Calculations on TaTiCo2 in No. 123 (uniaxial [001] strain of -3%) with DFT-r2SCAN yield a computed band gap of 0.00 eV.
With DFT (LDA), we obtain for Heusler MnCo2Si in No. 225 a formation energy of -0.41 eV per atom. In experiments on MnCo2Si (Fm-3m), the formation enthalpy is -0.4394 eV/atom (powder, 298 K, high-temperature direct synthesis calorimetry).
With r2SCAN-L, we obtain for Rb2KAs in No. 194 (biaxially strained by -0.5% in the (0001) plane) (remark: doubtful: the gap is so narrow that the bands may be crossed or inverted) a computed smallest direct gap of 0.247 eV.
Calculations on SiP2 in No. 205 (using the GeP2 cell parameters) with DFT-PBEsol yield a bulk modulus of 63 GPa. Experimentally, unstrained SiP2 (phase not stated) has a bulk modulus of 128.4 GPa (298 K).
Calculations on InAl5N6 in P3m1 with GLLB-SC (remark: doubtful: the differences between the cells may be largely numerical noise or rounding) yield a hole mass (harmonic mean over directions) of 0.989 m_e.
Calculations on MoB in I41/amd (at 6 GPa) with DFT-HSE06 yield a computed band gap of 0.00 eV. In experiments on MoB (α, I41/amd) at ambient pressure, the band gap is 0 eV (metallic, no gap).
Calculations on CaCu2Ga in R-3m (on the lattice of CaCu2Al) with DFT-HSE06 yield a bulk modulus of 53 GPa.
Calculations on B2Al3N4P in No. 119 with evGW0@r2SCAN yield a computed band gap of 2.47 eV.
Calculations on CrSn2O6 in P42/mnm (-1.6% uniaxial strain along [110]) with DFT-r2SCAN yield a magnetic moment of 0.22 μB per atom.
With PBEsol+DMFT, we obtain for Lu3Ru2Al in No. 123 (-3.6% biaxial strain in (001), no Poisson relaxation) a largest lasting moment of a d shell in the paramagnet of 0.028 μB, a largest instantaneous moment of a d shell of 1.433 μB and a mass enhancement of the quasiparticles of 1.047.
With DFT-PBEsol, we obtain for CaSeO3 in No. 14 (biaxially strained by +0.75% in the (010) plane) (remark: doubtful) a hole mass (harmonic mean over directions) of 3.467 m_e.
With PET-OMat-S (machine-learned potential), we obtain for D022 VAl3 in I4/mmm a volume of 14.7 Å³ per atom.
With DFT-HSE06, we obtain for ZrTe in No. 225 a density of states within about 0.2 eV of the Fermi level of 0.768 states/eV per atom, a mean Fermi velocity of 7.865 10⁵ m/s and an energy relative to the P-6m2 structure of 506.5 meV/atom.
Calculations on Cu2GaScO4 in P-3m1 (on the lattice of Cu2GaAlO4) with GW (G₀W₀@PBE) yield a computed band gap of 2.65 eV.
With DFT-PBEsol, we obtain for Y4N2STeSe in No. 1 a volume of 22.3 Å³ per atom.
With DFT (LDA), we obtain for FeTi2Ga2 in No. 127 a magnetic moment of 0.15 μB per atom.
Calculations on Cd3ZnSSe3 in No. 156 (uniaxial [1-100] strain of +1.5%) with DFT-HSE06 yield a mean transverse strain of -0.507 %.
Calculations on hexagonal WO3 in P6/mmm with DFT-HSE06 yield a computed band gap of 1.71 eV. Measurements on WO3 (P6/mmm) find a band gap of 2.81 eV (nanostructure, UV-vis diffuse reflectance).
With DFT-PBEsol, we obtain for Mg4Ce2PtCu in Amm2 (+1.12% shear strain between [100] and [010]) a magnetic moment of 0.21 μB per atom.
Calculations on Ca2NiO3Br in No. 129 with MN15-L yield a density of states within about 0.4 eV of the Fermi level of 0.260 states/eV per atom, a spin polarisation near the Fermi level of 22.80 % and a largest spin moment on one atom of 0.850 μB.
Calculations on ordered Sc0.25In0.75N in No. 215 with SG4 yield a Poisson's ratio (Hill average) of 0.351, a longitudinal speed of sound in a polycrystal of 5.728 km/s, a transverse speed of sound in a polycrystal of 2.744 km/s and an elastic Debye temperature of 371.4 K.
With LAK, we obtain for CSe2 in No. 164 (remark: doubtful: it includes the strain energy of another functional's geometry) an energy relative to the Pbcn structure of 1039 meV/atom.
Calculations on SrTiO3 in No. 99 with DFT-HSE06 yield a computed band gap of 3.36 eV. Measurements on SrTiO3 (Pm-3m) find a band gap of 3.2 eV (298 K).
Calculations on HfSe3 in No. 63 with HSE06+D3(BJ) (remark: doubtful: it includes the strain energy of another functional's geometry) yield a formation energy of -1.20 eV per atom.